Calculated properties

rhodochrosite (MnCO3) [R-3c] by r²SCAN => average volume per atom 10 Å^3/atom; vs experiment: volume 10.29 Å³/atom (295 K, diffraction)
MoSTe [P3m1], +2.4% biaxial strain in the (0001) plane, other dimensions held by PBE+D3(BJ) => mean nearest-neighbor separation 2.556 angstrom, shortest center-to-vertex distance in the Mo coordination polyhedron 2.434 angstrom, largest Mo–ligand distance in the first coordination shell 2.726 angstrom
CdLi₂Pd [Fm3̄m, no. 225], on the lattice of Li2CdPb by GGA-PBEsol => mean nearest-neighbor separation 2.917 angstrom, mean bond length between the Pd site and its 8 nearest neighbours 2.917 angstrom
ReSSe [P6̄m2, no. 187] by r²SCAN (remark: doubtful: it includes the strain energy of another functional's geometry) => E_form -0.2 eV atom⁻¹
TiYZr₂ [P3m1, no. 156] by r²SCAN => computed bandgap 0.0 eV
Al₃Co [Imm2, no. 44] by GGA-PBEsol => average volume per atom 14 Å^3/atom
Al₃NP₂ [P3m1, no. 156] by GGA-PBEsol => bulk modulus B_0 102 GPa
Al₂BLuO₆ [R32, no. 155] by MACE-MPA-0 (machine-learned potential) => elastic stiffness constant C11 211.1 GPa, elastic stiffness constant C12 254.6 GPa, elastic stiffness constant C13 50.90 GPa, elastic stiffness constant C33 283.2 GPa, elastic stiffness constant C44 2.15 GPa
HfNb₂O₈Ti [Pm, no. 6], at 8 GPa by r²SCAN => average volume per atom 11 Å^3/atom
MoSe₄SnTe₄W₂ [Cm, no. 8], -1% biaxial strain in the (100) plane by GGA-PBE => N(E) within ~0.4 eV of E_F 0.237 states/eV per atom
ordered SnS₁.₅Se₀.₅ [P2₁/m, no. 11], -0.75% biaxial strain in the (001) plane by PBE+D3(BJ) => average volume per atom 23 Å^3/atom
B₂NP [Cmm2, no. 35], at 3 GPa by r2SCAN+D3(BJ) => computed bandgap 0.4 eV
R8 Ge by GFN1-xTB (tight binding) => average volume per atom 22 Å^3/atom; vs experiment: Ge (Fd-3m): volume 22.63 Å³/atom (298 K, diffraction)
BGaNSb [R3m, no. 160], at 6 GPa by GGA-PBE => N(E) within ~0.2 eV of E_F 0.116 states/eV per atom
Ba₃O₉PbTa₂ [P3̄m1, no. 164] by GGA-PBEsol (remark: doubtful) => electron band mass 1.35 m_0
hcp Pt by rev-vdW-DF2 => computed bandgap 0.0 eV; vs experiment: Pt (phase not stated): band gap 0 eV (a metal, no gap)